RbNa2B6O10Cl (P212121): theory against experiment

Volume
- calculated, DFT-r2SCAN: 12.79 Å³/atom
- lab: 12.81 Å³/atom (296 K, diffraction)